Calculated properties

Experimentally, CF4 (C2/c) at ambient pressure has a volume of 13.32 Å³/atom (diffraction). When carbon tetrafluoride phase II (at 6 gigapascals) is calculated with MACE-MPA-0+D3(BJ) (machine-learned potential), the volume per atom is 11 A^3/atom.
We ran DFT-PBEsol on In2S3 in R-3c (+1.5% uniaxial strain along [0001]) and found that its reciprocal of the direction-averaged inverse hole effective mass is 0.654 m_e, its strain-induced change in total energy is 1.219 meV per atom and its applied uniaxial stress (σ > 0 for tension) is 1.246 GPa.